Relaxed structures from a DFT study of Cd on Al's site in Y3Al5O12 (Ia-3d)

They can include metastable forms and reference structures, such as a clean host or a free molecule. Learned potentials proposed many of the starting structures, and made any amorphous part.

A periodic cell (Al19CdO48Y12, charge -1), relaxed in r2SCAN with forces of up to 0.26 eV/Å left:
80
Lattice="6.0052 6.0052 -6.0052 6.0052 6.0052 6.0052 6.0052 -6.0052 -6.0052" pbc="T T T"
O 11.63 0.798 -9.972
Al 10.492 0.022 -8.916
O 13.25 2.433 -8.627
O 9.325 1.219 -8.349
Al 12.012 3 -7.518
O 8.432 3.391 -7.203
O 7.78 -0.401 -6.611
O 6.804 -3.966 -6.389
O 11.408 1.775 -6.41
O 12.608 4.211 -6.374
Al 9.006 -1.51 -6.007
Al 6.006 0 -6.007
Y 8.991 1.49 -6.005
Al 9.103 4.485 -5.985
Y 14.99 4.504 -6.04
O 6.658 1.746 -5.638
O 10.217 -0.366 -5.411
O 13.757 6.375 -5.355
O 8.047 5.623 -5.21
O 8.439 -2.618 -4.769
O 14.416 2.639 -4.789
O 9.67 3.316 -4.79
Y 6.041 -2.978 -4.51
Al 5.985 2.909 -4.487
Y 12.014 2.983 -4.515
O 12.382 0.652 -4.26
O 6.371 -0.595 -4.211
O 11.611 5.402 -4.232
O 8.644 1.217 -3.603
O 15.405 4.81 -3.583
O 9.393 7.243 -3.576
O 7.202 3.578 -3.393
O 13.23 8.408 -3.37
O 4.79 2.344 -3.318
Y 4.506 0.001 -2.985
Al 7.518 -0.001 -3.002
Y 10.513 -0.034 -3.029
Al 3.004 3.004 -3.004
Al 9.01 3.003 -3.005
Y 7.51 6.036 -2.975
Al 10.5 6.005 -3.007
Y 13.507 6.008 -3.021
O 13.228 3.664 -2.69
O 4.79 -2.404 -2.642
O 10.816 2.425 -2.613
O 8.625 -1.238 -2.434
O 2.612 1.198 -2.427
O 9.376 4.786 -2.405
O 6.407 0.603 -1.777
O 11.645 6.6 -1.796
O 5.636 5.355 -1.748
Y 6.003 3.023 -1.489
Al 12.034 3.096 -1.52
Y 11.979 8.985 -1.504
O 8.35 2.688 -1.219
O 3.602 3.37 -1.22
O 9.579 8.623 -1.239
O 9.972 0.383 -0.798
O 4.261 -0.372 -0.653
O 7.799 6.376 -0.599
O 11.358 4.259 -0.371
Cd 0.002 0 -0.002
Al 6.006 0 -0.002
Y 3.031 1.501 0.028
Al 8.914 1.52 -0.023
Y 9.023 4.522 -0.006
Al 6.007 6.005 -0.001
Al 9.012 7.516 -0.001
O 5.411 1.793 0.366
O 6.61 4.231 0.401
O 11.215 9.97 0.381
O 10.239 6.408 0.604
O 9.586 2.615 1.192
Al 6.006 3.005 1.509
O 8.695 4.787 2.339
O 4.768 3.572 2.617
Al 7.528 5.983 2.906
Al 3.005 3.002 3.001
Al 9.009 3.003 3
O 6.391 5.209 3.964

A periodic cell (Al19CdO48Y12, charge +1, atomic moments summing to 1.8 μB), relaxed in r2SCAN with forces of up to 0.12 eV/Å left:
80
Lattice="6.0052 6.0052 -6.0052 6.0052 6.0052 6.0052 6.0052 -6.0052 -6.0052" pbc="T T T"
O 11.652 0.742 -10.039
Al 10.484 -0.002 -8.933
O 13.238 2.418 -8.623
O 9.349 1.219 -8.372
Al 12.001 2.998 -7.505
O 8.401 3.391 -7.215
O 7.783 -0.384 -6.616
O 6.745 -4.032 -6.369
O 11.402 1.777 -6.391
O 12.609 4.212 -6.374
Al 9.005 -1.499 -6.015
Al 6.007 0 -6.007
Y 8.998 1.499 -6.014
Al 9.085 4.477 -6.011
Y 14.942 4.48 -6.024
O 6.632 1.76 -5.636
O 10.219 -0.367 -5.408
O 13.771 6.375 -5.381
O 7.977 5.645 -5.269
O 8.425 -2.618 -4.78
O 14.406 2.624 -4.785
O 9.647 3.346 -4.788
Y 6.023 -2.931 -4.481
Al 6.011 2.928 -4.477
Y 12.005 2.99 -4.512
O 6.376 -0.597 -4.216
O 12.382 0.627 -4.248
O 11.628 5.398 -4.231
O 8.632 1.222 -3.613
O 15.403 4.798 -3.613
O 9.394 7.231 -3.591
O 7.215 3.613 -3.391
O 13.233 8.4 -3.383
O 4.788 2.366 -3.346
Y 10.487 -0.016 -3.077
Al 3.004 -3.003 -3.005
Y 4.511 0.009 -2.992
Al 7.506 0.009 -2.999
Al 3.004 3.003 -3.004
Al 9.009 3.003 -3.005
Al 10.513 5.997 -3.01
Y 13.509 5.997 -3.016
Y 7.53 6.022 -2.932
O 13.231 3.64 -2.663
O 4.785 -2.394 -2.626
O 10.803 2.393 -2.618
O 8.626 -1.225 -2.418
O 2.615 1.208 -2.395
O 9.387 4.784 -2.396
O 6.391 0.608 -1.778
O 5.636 5.378 -1.761
O 11.643 6.603 -1.793
Y 6.014 3.015 -1.499
Al 12.007 3.078 -1.532
Y 11.998 8.937 -1.526
O 8.372 2.661 -1.221
O 3.612 3.381 -1.224
O 9.593 8.623 -1.228
O 10.041 0.361 -0.739
O 4.246 -0.369 -0.626
O 7.799 6.373 -0.601
O 11.386 4.246 -0.372
Cd 0.001 0 -0.002
Al 6.007 0 -0.002
Y 3.075 1.526 0.016
Al 8.933 1.529 0.002
Y 9.019 4.509 0.005
Al 6.007 6.006 -0.002
Al 9.014 7.504 0.006
O 5.409 1.794 0.366
O 6.615 4.229 0.382
O 11.273 10.038 0.36
O 10.236 6.389 0.607
O 9.617 2.617 1.206
Al 6.017 3.008 1.496
O 8.669 4.787 2.364
O 4.78 3.587 2.616
Al 7.534 6.008 2.925
Al 3.004 3.003 3.001
O 6.366 5.264 4.03

A periodic cell (Al19CdO48Y12, atomic moments summing to 0.9 μB), relaxed in r2SCAN with forces of up to 0.13 eV/Å left:
80
Lattice="6.0052 6.0052 -6.0052 6.0052 6.0052 6.0052 6.0052 -6.0052 -6.0052" pbc="T T T"
O 11.641 0.766 -10.016
Al 10.49 0.008 -8.93
O 13.245 2.424 -8.623
O 9.339 1.217 -8.365
Al 12.007 2.998 -7.512
O 8.414 3.393 -7.209
O 7.781 -0.394 -6.614
O 6.771 -4.01 -6.378
O 11.405 1.774 -6.402
O 12.608 4.211 -6.375
Al 9.005 -1.506 -6.012
Al 6.007 0 -6.007
Y 8.994 1.496 -6.012
Al 9.09 4.484 -5.998
Y 14.964 4.492 -6.036
O 6.644 1.755 -5.638
O 10.218 -0.368 -5.411
O 13.766 6.376 -5.369
O 8.005 5.635 -5.24
O 8.431 -2.617 -4.774
O 14.411 2.631 -4.786
O 9.655 3.333 -4.789
Y 6.033 -2.954 -4.49
Al 5.999 2.923 -4.485
Y 12.006 2.986 -4.515
O 12.38 0.637 -4.251
O 6.375 -0.596 -4.214
O 11.618 5.399 -4.233
O 8.637 1.221 -3.609
O 15.405 4.802 -3.6
O 9.396 7.239 -3.581
O 7.21 3.599 -3.394
O 13.232 8.405 -3.376
O 4.79 2.358 -3.335
Y 10.496 -0.026 -3.052
Al 3.004 -3.002 -3.004
Y 4.513 0.006 -2.987
Al 7.512 0.005 -3
Al 3.004 3.003 -3.005
Al 9.009 3.003 -3.004
Y 7.521 6.032 -2.957
Al 10.507 6.001 -3.009
Y 13.507 6 -3.022
O 13.228 3.647 -2.674
O 4.786 -2.399 -2.632
O 10.809 2.407 -2.615
O 8.623 -1.233 -2.427
O 2.614 1.203 -2.409
O 9.382 4.785 -2.4
O 6.402 0.607 -1.776
O 5.638 5.368 -1.758
O 11.644 6.601 -1.795
Y 6.012 3.019 -1.496
Al 12.019 3.082 -1.524
Y 11.986 8.959 -1.516
O 8.364 2.673 -1.219
O 3.608 3.374 -1.223
O 9.587 8.622 -1.235
O 10.013 0.372 -0.769
O 4.252 -0.369 -0.639
O 7.801 6.373 -0.598
O 11.375 4.25 -0.371
Cd 0.001 0 -0.001
Al 6.007 0 -0.002
Y 3.054 1.514 0.027
Al 8.928 1.522 -0.011
Y 9.024 4.511 0.004
Al 6.007 6.005 -0.002
Al 9.013 7.511 0.003
O 5.411 1.794 0.366
O 6.613 4.231 0.393
O 11.247 10.016 0.369
O 10.238 6.4 0.605
O 9.604 2.613 1.201
Al 6.012 3.007 1.503
O 8.679 4.789 2.357
O 4.774 3.582 2.615
Al 7.528 5.998 2.921
Al 3.004 3.003 3.001
O 6.377 5.24 4.008

A periodic cell (Al19CdO48Y12, charge -1), relaxed in r2SCAN with forces of up to 0.25 eV/Å left:
80
Lattice="6.0052 6.0052 -6.0052 6.0052 6.0052 6.0052 6.0052 -6.0052 -6.0052" pbc="T T T"
O 11.627 0.588 -10.237
Al 10.509 0 -9.009
O 13.165 2.425 -8.652
O 9.394 1.23 -8.421
Al 11.972 3 -7.522
O 8.418 3.365 -7.219
O 7.853 -0.357 -6.584
O 12.669 4.195 -6.463
O 6.597 -4.216 -6.369
O 11.378 1.805 -6.365
Al 9.047 -1.486 -6.009
Al 6.061 0.031 -5.976
Al 12.011 0.011 -6
Y 9.004 1.509 -5.99
Al 9.008 4.501 -5.998
Y 15.012 4.495 -6.022
O 6.664 1.81 -5.548
O 10.249 -0.357 -5.383
O 7.767 5.605 -5.427
O 13.858 6.363 -5.428
O 8.351 -2.544 -4.814
O 14.423 2.64 -4.793
O 9.592 3.395 -4.753
Y 6.008 -2.986 -4.518
Al 5.967 3.005 -4.49
Y 12.04 3.015 -4.511
O 11.92 5.232 -4.354
O 6.364 -0.597 -4.207
O 12.383 0.603 -4.212
O 9.098 7.354 -3.777
O 8.649 1.204 -3.602
O 15.399 4.776 -3.592
O 4.766 2.38 -3.36
O 7.162 3.58 -3.36
O 13.251 8.428 -3.404
Al 8.952 -2.972 -3.034
Y 4.491 0 -3.005
Al 7.507 0 -3.004
Y 10.52 0 -3.003
Al 3.003 2.997 -2.992
Al 8.954 2.972 -2.973
Y 7.488 6.004 -3.003
Cd 10.51 6.006 -3.004
Y 13.533 6.004 -3.003
O 4.766 -2.381 -2.647
O 10.788 2.418 -2.627
O 13.252 3.581 -2.603
O 8.648 -1.204 -2.406
O 2.63 1.21 -2.401
O 9.1 4.655 -2.23
O 6.364 0.597 -1.8
O 5.621 5.418 -1.774
O 11.92 6.779 -1.654
Y 6.009 2.987 -1.492
Al 12.011 3.011 -1.498
Y 12.039 8.997 -1.493
O 9.591 8.615 -1.256
O 8.351 2.545 -1.194
O 3.636 3.362 -1.199
O 4.227 -0.378 -0.586
O 10.249 0.357 -0.623
O 7.767 6.405 -0.58
O 11.426 4.258 -0.394
Al 6.062 -0.03 -0.032
Y 2.974 1.509 0.01
Al 9.047 1.487 0.002
Y 8.982 4.496 -0.012
Al 9.008 7.51 -0.009
Al 12.011 11.999 -0.006
O 5.421 1.749 0.392
O 6.596 4.215 0.362
O 11.379 10.206 0.36
O 10.232 6.383 0.584
O 9.641 2.642 1.197
Al 6.005 2.994 1.497
O 8.635 4.795 2.399
O 4.782 3.587 2.625
Al 9.008 3.008 2.99
Al 7.507 6.005 3.002
O 6.378 5.402 4.211

A periodic cell (Al19CdO48Y12, charge +1), relaxed in r2SCAN with forces of up to 0.26 eV/Å left:
80
Lattice="6.0052 6.0052 -6.0052 6.0052 6.0052 6.0052 6.0052 -6.0052 -6.0052" pbc="T T T"
O 11.607 0.607 -10.219
Al 10.468 0.02 -9.001
Al 9.035 3.019 -8.987
O 13.306 2.359 -8.677
O 9.329 1.213 -8.386
Al 12.043 2.967 -7.53
O 8.454 3.412 -7.167
O 7.865 -0.429 -6.49
O 6.604 -4.187 -6.404
O 11.412 1.775 -6.388
O 12.616 4.209 -6.398
Al 12.003 0.001 -5.975
Y 9.008 1.5 -5.988
Y 15.016 4.508 -5.964
Al 9.079 -1.54 -5.939
Al 6.121 0.01 -5.932
Al 9.091 4.568 -5.897
O 6.687 1.806 -5.511
O 7.763 5.677 -5.39
O 13.754 6.329 -5.392
O 10.261 -0.383 -5.324
O 14.396 2.666 -4.79
O 8.532 -2.765 -4.738
O 9.637 3.336 -4.747
Y 5.996 -3.026 -4.537
Al 5.959 3.007 -4.488
Y 11.961 2.984 -4.508
O 11.43 5.525 -4.408
O 10.001 5.973 -4.427
O 6.409 -0.644 -4.187
O 12.38 0.645 -4.195
O 8.667 1.228 -3.591
O 15.367 4.813 -3.623
O 4.746 2.408 -3.369
O 7.173 3.593 -3.371
O 13.259 8.457 -3.409
Y 4.501 0.01 -3.06
Al 7.508 0.062 -3.009
Y 10.536 0.077 -2.954
Al 8.975 2.987 -2.954
Al 14.99 3.046 -3.01
Y 7.393 5.855 -3.006
Y 13.483 6.046 -3.034
Al 8.951 -2.771 -2.938
O 4.833 -2.46 -2.67
O 13.174 3.688 -2.689
O 10.78 2.416 -2.597
O 2.608 1.259 -2.429
O 8.633 -1.129 -2.339
Cd 10.197 6.47 -2.336
O 9.093 4.683 -2.187
O 6.363 0.654 -1.836
O 5.599 5.399 -1.788
O 12.055 6.807 -1.615
Y 5.986 3.019 -1.498
Al 12.004 3.066 -1.508
Y 12.181 9.076 -1.457
O 9.56 8.513 -1.291
O 8.331 2.546 -1.176
O 3.586 3.389 -1.229
O 4.221 -0.393 -0.817
O 10.212 0.363 -0.578
O 7.754 6.389 -0.569
O 11.419 4.27 -0.365
Y 3.014 1.459 -0.16
Al 5.993 0.027 -0.142
Al 11.994 0.024 0
Al 8.983 1.473 0.034
Y 8.953 4.46 0.035
Al 8.956 7.496 0.062
O 5.388 1.815 0.32
O 6.582 4.231 0.388
O 11.378 10.214 0.36
O 10.242 6.393 0.558
O 9.62 2.613 1.221
Al 5.986 2.995 1.503
O 8.652 4.806 2.415
O 4.764 3.502 2.693
Al 7.511 6.016 3.007
O 6.382 5.427 4.225

A periodic cell (Al19CdO48Y12, atomic moments summing to 0.9 μB), relaxed in r2SCAN with forces of up to 0.24 eV/Å left:
80
Lattice="6.0052 6.0052 -6.0052 6.0052 6.0052 6.0052 6.0052 -6.0052 -6.0052" pbc="T T T"
O 11.625 0.597 -10.236
Al 10.51 -0.001 -9.011
O 13.166 2.437 -8.643
O 9.395 1.227 -8.417
Al 11.962 3.004 -7.514
O 8.411 3.37 -7.222
O 7.833 -0.371 -6.588
O 6.598 -4.212 -6.368
O 11.383 1.794 -6.369
O 12.653 4.208 -6.441
Al 9.042 -1.498 -6.009
Al 6.05 0.008 -5.97
Y 9.011 1.5 -6.006
Al 9.004 4.5 -5.998
Y 15.018 4.499 -6.011
O 6.646 1.791 -5.578
O 10.243 -0.365 -5.393
O 7.774 5.616 -5.416
O 13.841 6.372 -5.43
O 8.365 -2.571 -4.798
O 14.416 2.631 -4.795
O 9.601 3.385 -4.767
Y 5.996 -2.991 -4.515
Al 5.956 2.996 -4.504
Y 12.049 2.965 -4.504
O 11.919 5.211 -4.335
O 6.363 -0.611 -4.209
O 12.382 0.592 -4.22
O 9.119 7.36 -3.72
O 8.641 1.194 -3.623
O 15.402 4.775 -3.6
O 4.76 2.374 -3.37
O 7.16 3.563 -3.377
O 13.251 8.428 -3.406
Al 8.954 -2.953 -3.002
Y 4.487 -0.002 -3.008
Al 7.502 -0.002 -3.007
Y 10.514 -0.002 -3.006
Al 8.952 2.95 -3.009
Al 3.001 2.993 -2.996
Y 7.456 6.003 -3.007
Cd 10.523 6.002 -3.005
Y 13.568 6.002 -3.009
O 4.76 -2.379 -2.642
O 10.787 2.405 -2.638
O 13.253 3.579 -2.606
O 8.641 -1.198 -2.39
O 2.629 1.205 -2.396
O 9.116 4.648 -2.292
O 6.363 0.605 -1.804
O 5.62 5.405 -1.781
O 11.921 6.796 -1.679
Y 5.998 2.985 -1.5
Al 12.01 3.004 -1.506
Y 12.048 9.044 -1.506
O 8.363 2.566 -1.213
O 3.631 3.357 -1.202
O 9.601 8.621 -1.245
O 4.226 -0.376 -0.579
O 10.243 0.361 -0.62
O 7.773 6.391 -0.596
O 11.412 4.259 -0.414
Al 6.051 -0.013 -0.041
Y 2.973 1.501 -0.016
Al 9.042 1.494 -0.004
Y 8.978 4.499 0.008
Al 6.003 6.004 -0.002
Al 9.005 7.507 -0.013
O 5.406 1.742 0.405
O 6.598 4.208 0.354
O 11.384 10.212 0.358
O 10.231 6.376 0.571
O 9.636 2.644 1.195
Al 6.004 2.997 1.497
O 8.633 4.796 2.389
O 4.784 3.598 2.63
Al 9.006 3.008 2.988
Al 7.506 6.004 2.999
O 6.377 5.41 4.212
Al 6.004 6.003 6

A periodic cell (Al39CdO96Y24, charge -1), relaxed in r2SCAN:
160
Lattice="0 0 -12.0104 0 12.0104 0 12.0104 0 0" pbc="T T T"
Y 3.036 1.508 -11.968
Y 9.013 4.512 -12.004
Al 8.998 7.512 -12.007
Al 3.093 10.495 -11.989
O 5.402 1.798 -11.635
O 6.597 4.226 -11.635
O 0.651 7.749 -11.641
O 11.206 9.969 -11.639
O 7.748 0.37 -11.36
O 4.221 5.644 -11.415
O 10.227 6.403 -11.393
O 2.043 11.639 -11.205
O 9.581 2.619 -10.812
O 8.398 8.639 -10.785
O 3.658 9.326 -10.791
O 2.467 3.407 -10.749
Y 0.043 3.036 -10.503
Al 6.004 3.015 -10.501
Al 11.989 8.919 -10.496
Y 6.009 8.993 -10.507
O 0.375 5.402 -10.213
O 6.374 6.611 -10.219
O 5.608 11.393 -10.227
O 11.639 0.806 -9.969
O 8.637 4.792 -9.615
O 2.638 7.215 -9.606
O 9.392 10.812 -9.581
O 3.407 1.261 -9.544
O 7.215 2.404 -9.373
O 4.814 3.64 -9.358
O 1.199 9.581 -9.392
O 10.791 8.354 -9.326
Y 1.507 0.043 -8.975
Al 3.031 3.031 -8.98
Al 9.005 2.998 -9.012
Al 1.509 6.004 -8.996
Y 4.507 6.014 -9
Al 7.505 6.003 -9.007
Y 10.507 6.002 -8.993
Al 2.999 9.005 -9.012
Al 9.012 9.012 -9.005
Al 4.499 12.007 -8.998
Y 7.499 12.004 -9.014
Al 10.496 0.022 -8.919
O 1.262 2.467 -8.604
O 10.785 3.613 -8.639
O 4.793 8.397 -8.627
O 7.219 9.615 -8.637
O 9.326 1.219 -8.353
O 2.653 4.814 -8.371
O 8.628 7.217 -8.396
O 3.371 10.785 -8.398
O 5.644 0.596 -7.79
O 6.377 5.405 -7.788
O 0.375 6.598 -7.785
O 11.641 11.36 -7.749
Y 6.014 3.01 -7.504
Al 12.007 3.013 -7.512
Y 0.006 9.014 -7.499
Al 6.008 9.007 -7.505
O 3.64 2.653 -7.197
O 8.396 3.383 -7.217
O 2.396 8.637 -7.219
O 9.607 9.373 -7.215
O 1.798 0.376 -6.608
O 10.22 5.637 -6.61
O 4.223 6.378 -6.606
O 7.785 11.635 -6.598
O 11.393 1.784 -6.403
O 0.596 4.221 -6.367
O 6.606 7.788 -6.378
O 5.4 10.22 -6.374
Al 0 0 -6.005
Al 6.005 0 -6.005
Al 3.015 1.509 -6.007
Y 8.993 1.504 -6.002
Y 3.01 4.507 -5.997
Al 9.007 4.506 -6.003
Al 0 6.005 -6.005
Al 6.005 6.005 -6.005
Al 3.004 7.505 -6.008
Y 9.001 7.504 -6.013
Y 3.018 10.507 -6.009
Al 8.996 10.502 -6.004
O 6.61 1.791 -5.637
O 5.405 4.223 -5.633
O 11.415 7.79 -5.643
O 0.617 10.227 -5.608
O 4.226 0.376 -5.413
O 7.788 5.633 -5.405
O 1.791 6.374 -5.401
O 10.213 11.635 -5.403
O 2.404 2.637 -4.795
O 9.615 3.373 -4.792
O 3.614 8.627 -4.793
O 8.37 9.358 -4.814
Al 6.002 3.004 -4.506
Y 12.004 2.997 -4.512
Al 0.004 8.998 -4.499
Y 5.997 9.001 -4.507
O 0.369 0.65 -4.262
O 11.635 5.413 -4.226
O 5.633 6.606 -4.223
O 6.366 11.415 -4.22
O 2.685 10.791 -3.658
O 8.639 1.225 -3.612
O 3.383 4.793 -3.614
O 9.357 7.197 -3.64
O 4.791 2.396 -3.373
O 7.217 3.614 -3.383
O 1.226 8.398 -3.372
O 10.749 9.544 -3.407
Al 1.515 11.988 -3.092
Y 4.512 0.007 -2.997
Al 7.511 0.004 -3.013
Al 2.998 2.999 -3.005
Al 9.012 3.005 -2.998
Y 1.503 6.009 -3.018
Al 4.506 6.008 -3.004
Y 7.504 5.997 -3.01
Al 10.501 6.007 -3.015
Al 3.005 9.012 -2.999
Al 8.979 8.98 -3.031
Y 10.503 11.968 -3.036
O 1.219 3.657 -2.684
O 7.197 8.371 -2.653
O 10.812 2.43 -2.619
O 4.795 9.607 -2.637
O 8.603 10.75 -2.466
O 2.619 1.199 -2.429
O 9.373 4.795 -2.404
O 3.373 7.219 -2.396
O 0.372 11.205 -2.043
O 6.402 0.618 -1.784
O 5.637 5.4 -1.791
O 11.635 6.608 -1.798
Y 6.001 3.018 -1.503
Al 0.022 3.093 -1.515
Al 6.007 8.996 -1.509
Y 11.968 8.975 -1.507
O 9.543 8.604 -1.261
O 8.353 2.684 -1.219
O 3.613 3.372 -1.226
O 2.43 9.392 -1.199
O 9.968 0.372 -0.805
O 4.262 11.641 -0.651
O 1.783 5.608 -0.617
O 7.79 6.367 -0.596
O 0.806 2.043 -0.372
O 11.359 4.262 -0.37
O 5.413 7.785 -0.375
O 6.608 10.213 -0.375
Cd 0.001 0.001 -0.001
Al 6.005 0 0
Al 8.918 1.515 -0.022
Al 3.013 4.499 -0.004
Al 0 6.005 0
Al 6.005 6.005 0
Y 2.997 7.499 -0.006
Y 8.975 10.503 -0.043

A periodic cell (Al39CdO96Y24, atomic moments summing to 0.9 μB), relaxed in r2SCAN:
160
Lattice="0 0 -12.0104 0 12.0104 0 12.0104 0 0" pbc="T T T"
Y 3.059 1.514 -11.973
Y 9.008 4.515 -12.005
Al 9 7.507 -12.007
Al 3.087 10.489 -12.001
O 5.402 1.796 -11.637
O 6.604 4.224 -11.637
O 0.635 7.758 -11.643
O 11.244 10.011 -11.642
O 7.755 0.369 -11.373
O 4.22 5.641 -11.411
O 10.227 6.394 -11.398
O 2.01 11.641 -11.236
O 9.596 2.619 -10.808
O 2.442 3.397 -10.765
O 8.4 8.64 -10.791
O 3.648 9.337 -10.792
Al 6.005 3.014 -10.503
Y 0.031 3.057 -10.49
Al 12.005 8.926 -10.487
Y 6.007 8.993 -10.503
O 0.372 5.402 -10.214
O 6.374 6.612 -10.221
O 5.616 11.397 -10.227
O 11.642 0.771 -10.005
O 3.4 1.248 -9.564
O 8.638 4.789 -9.615
O 2.632 7.219 -9.608
O 9.391 10.808 -9.598
O 7.218 2.402 -9.378
O 4.804 3.629 -9.365
O 1.204 9.597 -9.389
O 10.793 8.365 -9.34
Y 1.52 0.033 -8.955
Al 3.025 3.025 -8.985
Al 9.004 3 -9.009
Al 1.506 6.005 -8.996
Y 4.507 6.012 -9.001
Al 7.505 6.002 -9.007
Y 10.503 6.005 -8.993
Al 3.003 9.004 -9.01
Al 9.01 9.01 -9.005
Al 4.505 12.007 -8.999
Y 7.495 12.005 -9.01
Al 10.488 0.008 -8.925
O 1.246 2.444 -8.612
O 10.789 3.61 -8.638
O 4.792 8.399 -8.629
O 7.222 9.616 -8.638
O 9.338 1.218 -8.364
O 2.645 4.805 -8.382
O 8.63 7.219 -8.399
O 3.372 10.79 -8.399
O 5.642 0.599 -7.79
O 6.376 5.402 -7.79
O 0.372 6.605 -7.787
O 11.643 11.375 -7.758
Y 6.011 3.009 -7.504
Al 12.007 3.011 -7.505
Y 0.005 9.009 -7.495
Al 6.009 9.007 -7.504
O 3.628 2.646 -7.204
O 8.399 3.381 -7.219
O 2.395 8.637 -7.221
O 9.609 9.379 -7.219
O 1.796 0.373 -6.608
O 10.221 5.636 -6.611
O 4.22 6.376 -6.608
O 7.787 11.638 -6.604
O 11.398 1.783 -6.393
O 0.599 4.22 -6.369
O 6.609 7.79 -6.376
O 5.399 10.221 -6.374
Al 0 0 -6.005
Al 6.005 0 -6.005
Al 3.014 1.507 -6.005
Y 8.993 1.508 -6.004
Y 3.009 4.506 -5.998
Al 9.006 4.506 -6.002
Al 0 6.005 -6.005
Al 6.005 6.005 -6.005
Al 3.004 7.505 -6.008
Y 9.001 7.504 -6.012
Y 3.017 10.503 -6.006
Al 8.996 10.504 -6.005
O 6.611 1.789 -5.636
O 5.401 4.22 -5.634
O 11.411 7.79 -5.641
O 0.613 10.227 -5.617
O 4.223 0.373 -5.406
O 7.79 5.635 -5.402
O 1.789 6.374 -5.399
O 10.214 11.638 -5.402
O 2.401 2.632 -4.791
O 9.615 3.373 -4.789
O 3.612 8.63 -4.791
O 8.382 9.365 -4.806
Al 6.001 3.003 -4.506
Y 12.005 3.001 -4.515
Al 0.004 9 -4.505
Y 5.999 9.002 -4.507
O 0.367 0.635 -4.252
O 11.638 5.405 -4.223
O 5.634 6.608 -4.22
O 6.368 11.411 -4.22
O 8.638 1.221 -3.611
O 3.38 4.791 -3.611
O 9.365 7.205 -3.628
O 2.671 10.793 -3.646
O 4.788 2.395 -3.373
O 7.218 3.612 -3.381
O 1.221 8.4 -3.372
O 10.764 9.567 -3.398
Al 1.522 12.003 -3.085
Y 10.49 11.977 -3.055
Y 4.515 0.005 -3
Al 7.505 0.004 -3.011
Al 3 3.001 -3.005
Al 9.007 3.006 -3.001
Y 1.507 6.006 -3.017
Al 4.506 6.008 -3.003
Y 7.503 5.998 -3.009
Al 10.504 6.005 -3.014
Al 3.006 9.01 -3.001
Al 8.985 8.985 -3.026
O 1.217 3.645 -2.67
O 10.805 2.413 -2.621
O 7.206 8.381 -2.645
O 4.792 9.609 -2.632
O 2.619 1.202 -2.412
O 9.378 4.792 -2.402
O 3.372 7.221 -2.395
O 8.61 10.763 -2.446
O 0.368 11.24 -2.004
O 6.394 0.613 -1.784
O 5.636 5.398 -1.789
O 11.638 6.608 -1.796
Y 6.003 3.017 -1.507
Al 0.005 3.084 -1.523
Al 6.005 8.996 -1.507
Y 11.979 8.954 -1.52
O 8.362 2.674 -1.218
O 3.61 3.37 -1.22
O 9.569 8.614 -1.245
O 2.414 9.391 -1.202
O 10 0.369 -0.774
O 1.783 5.617 -0.612
O 7.79 6.37 -0.599
O 4.255 11.642 -0.637
O 0.766 1.999 -0.368
O 11.375 4.253 -0.367
O 5.406 7.787 -0.373
O 6.608 10.214 -0.373
Al 6.005 0 0
Cd 12.009 0 0.001
Al 8.923 1.522 -0.009
Al 3.011 4.504 -0.003
Al 0 6.005 0
Al 6.005 6.005 0
Y 3.002 7.496 -0.005
Y 8.951 10.497 -0.037

A periodic cell (Al19CdO48Y12, net moment 1 μB), relaxed in HSE06:
80
Lattice="6.0052 6.0052 -6.0052 6.0052 6.0052 6.0052 6.0052 -6.0052 -6.0052" pbc="T T T"
O 11.647 0.74 -10.044
Al 10.49 0.002 -8.936
O 13.236 2.41 -8.632
O 9.341 1.211 -8.371
Al 12.009 2.995 -7.513
O 8.421 3.389 -7.202
O 7.786 -0.385 -6.611
O 6.742 -4.045 -6.377
O 11.409 1.778 -6.394
O 12.615 4.205 -6.372
Al 9.003 -1.508 -6.014
Al 6.007 0 -6.007
Y 8.996 1.496 -6.014
Al 9.1 4.487 -5.987
Y 14.95 4.509 -6.049
O 6.633 1.765 -5.644
O 10.212 -0.364 -5.415
O 13.755 6.376 -5.36
O 8.049 5.64 -5.219
O 8.423 -2.636 -4.791
O 14.407 2.637 -4.789
O 9.662 3.318 -4.793
Y 6.03 -2.952 -4.488
Al 6.008 2.929 -4.482
Y 12.004 2.984 -4.512
O 6.368 -0.597 -4.212
O 12.37 0.63 -4.24
O 11.617 5.396 -4.228
O 8.636 1.217 -3.611
O 15.393 4.806 -3.595
O 9.403 7.248 -3.567
O 7.21 3.602 -3.389
O 13.224 8.412 -3.364
O 4.796 2.364 -3.339
Al 3.004 -3.002 -3.004
Y 4.516 0.004 -2.984
Al 7.51 0.002 -3.004
Y 10.477 -0.018 -3.042
Al 3.004 3.003 -3.004
Al 9.009 3.003 -3.004
Y 7.541 6.024 -2.967
Al 10.508 6.004 -3.005
Y 13.502 6.002 -3.025
O 13.222 3.642 -2.669
O 4.795 -2.407 -2.644
O 10.808 2.403 -2.619
O 8.616 -1.242 -2.441
O 2.625 1.2 -2.414
O 9.382 4.789 -2.398
O 6.402 0.609 -1.782
O 5.648 5.376 -1.769
O 11.651 6.603 -1.797
Y 6.015 3.021 -1.496
Al 12.01 3.076 -1.527
Y 11.989 8.957 -1.52
O 8.356 2.687 -1.216
O 3.611 3.369 -1.219
O 9.596 8.642 -1.218
O 9.97 0.366 -0.79
O 4.264 -0.37 -0.649
O 7.807 6.37 -0.594
O 11.385 4.24 -0.365
Cd 0.001 0 -0.002
Al 6.007 0 -0.002
Y 3.068 1.497 0.04
Al 8.918 1.519 -0.022
Y 9.022 4.509 0.005
Al 6.007 6.006 -0.002
Al 9.016 7.513 0.005
O 5.403 1.801 0.364
O 6.609 4.228 0.385
O 11.277 10.051 0.369
O 10.233 6.39 0.603
O 9.597 2.617 1.193
Al 6.01 3.011 1.504
O 8.677 4.794 2.362
O 4.783 3.595 2.624
Al 7.528 6.003 2.927
Al 3.004 3.003 3.001
O 6.371 5.266 4.035
